According to PBEsol, AuGaO2 in P63/mmc has a cell volume per atom of 12.0 A^3/atom.
According to BEEF-vdW, PN₂F₅ in No. 1 (remark: doubtful) has a calculated bandgap of 7.49 eV.
At the MACE-MPA-0 (machine-learned potential) level, calcium silver antimonide (CaAg₄Sb₂) in No. 166 shows a cell volume per atom of 22.8 A^3/atom.
At the HSE06 level, hafnium gallium carbide (Hf₂GaC) in No. 166 (remark: without LO-TO splitting) shows a highest-frequency Γ mode without LO–TO splitting of 610 cm^-1.
According to HSE06, Sb₃Al₂N₅ in No. 119 (remark: without LO-TO splitting) has a highest-frequency Γ mode without LO–TO splitting of 738 cm^-1.
At the SCAN+rVV10 level, GdSiO in C2/m (+2% uniaxial strain along [11-20]) shows a highest spin magnetic moment among all atomic sites of 6.831 Bohr magnetons.
At the r²SCAN+SOC level, scandium vanadium boride (ScVB₄) in No. 71 shows a D(E) averaged from about 0.2 eV below to about 0.2 eV above EF of 0.178 states/eV per atom.
According to rev-vdW-DF2, 1T-HfSe₂ (-1% strain applied along the [0001] axis) has an elastic strain energy of 0.377 meV per atom and a stress along the uniaxial loading direction (positive for tension) of -0.426 GPa.
According to evGW@r²SCAN, CdAlAsSe in No. 160 (cell parameters taken from ZnAlAsSe) has a calculated bandgap of 3.07 eV.
According to HSE06, A15 W₃Si in No. 223 has a cell volume per atom of 14.7 A^3/atom.
According to HSE06+D3(BJ), hafnium titanium telluride (HfTi₂Te₆) in No. 162 (under biaxial strain of -2% in the (0001) plane) (remark: doubtful) has an elastic strain energy of 7.354 meV per atom.
According to vdW-DF2, ordered MoSe₀.₅Te₁.₅ in No. 6 (uniaxial strain ∥ [100]: +3%, transverse dimensions constant) has a D(E) averaged from about 0.2 eV below to about 0.2 eV above EF of 0.361 states/eV per atom, an elastic strain energy of 8.340 meV per atom and a stress along the uniaxial loading direction (positive for tension) of 3.073 GPa.
According to r²SCAN+SOC, silver scandium selenide (AgScSe₂) in No. 122 has a cell volume per atom of 27.6 A^3/atom.
According to AM05, Al₃GaN₃As in No. 8 has a D(E) averaged from about 0.4 eV below to about 0.4 eV above EF of 0.043 states/eV per atom.
At the PBEsol level, Sr₂CdAsSb in No. 36 shows a calculated bandgap of 0.37 eV.
According to PBEsol, Zr₂MoPd intermetallic in No. 225 has an enthalpy of formation of -0.37 eV/atom.
According to PBEsol, Sn₂PbSiO₈ in No. 12 (remark: doubtful: the gap is so narrow that the bands may be inverted) has a directional harmonic mean hole mass ⟨1/mh*⟩⁻¹ of 1.588 m_e.
According to PBEsol, Ta2Co in I4/mcm (+2% biaxial strain in the (110) plane, other dimensions held) has a calculated bandgap of 0.00 eV. In experiments on unstrained Ta2Co (C16, I4/mcm), the band gap is 0 eV (a metal, no gap).
At the optB88-vdW level, TiPtNiAl in F-43m shows an enthalpy of formation of -0.82 eV/atom.
At the PBEsol level, potassium lutetium iron sulfide (KLu₂FeS₆) in No. 148 shows an enthalpy of formation of -1.12 eV/atom.
At the HSE06+D3 level, Bi₂OS₂ in No. 129 (under biaxial strain of -3% in the (110) plane) shows a calculated minimum direct band gap of 1.062 eV, an elastic strain energy of 22.86 meV per atom and a mean in-plane stress σ∥ (positive = tensile) of -5.948 GPa. As measured, unstrained Bi2OS2 (tetragonal layered, CeOBiS2 type, P4/nmm) has a band gap of 0.99 eV (powder, diffuse reflectance).
At the HSE12s level, Zr₆NiGa₂ intermetallic in No. 189 (pressure: 6 GPa) shows a lowest Γ-point phonon frequency excluding acoustic modes (imaginary reported as negative) of 115.0 cm^-1.
According to r²SCAN, LaTlOSe₂ in No. 39 has a conduction-band effective mass of 1.20 m_e.
At the TM level, ordered MgSe₀.₄Te₀.₆ in No. 119 (-0.8% strain applied along the [001] axis) shows a calculated bandgap of 2.55 eV.
At the WC level, Li3NbSeTe3 in R3m shows a directional harmonic mean hole mass ⟨1/mh*⟩⁻¹ of 0.347 m_e.
According to PET-MAD-S 1.6 (machine-learned potential), K2LaBiTe4 in P2/m has a lowest Γ-point phonon frequency excluding acoustic modes (imaginary reported as negative) of 34.59 cm^-1.
At the MACE-MPA-0 (machine-learned potential) level, Pb2CuAuO4 in P4/mmm shows an enthalpy of formation of -0.76 eV/atom.
According to MACE-MPA-0 (machine-learned potential), Sn3P4 in P-43m has a bulk elastic modulus of 41 GPa.
At the HSE06 level, SnSb2Te4 in R-3m (-1.5% uniaxial strain along [1-100], other dimensions held) shows a calculated bandgap of 0.48 eV.
At the PBEsol level, barium indium phosphide (BaInP) in No. 156 shows a cell volume per atom of 30.2 A^3/atom.
At the r²SCAN+SOC level, Ta5Ru in Cmmm shows a D(E) averaged from about 0.2 eV below to about 0.2 eV above EF of 0.788 states/eV per atom.
According to PBEsol+DMFT, titanium germanide (TiGe) in No. 187 (cell parameters taken from SnGe) has a largest long-lived d-shell local moment in the paramagnetic state of 0.542 Bohr magnetons, a max. d-shell μ_inst of 1.679 Bohr magnetons and a quasi-particle mass in units of the bare band mass of 1.406.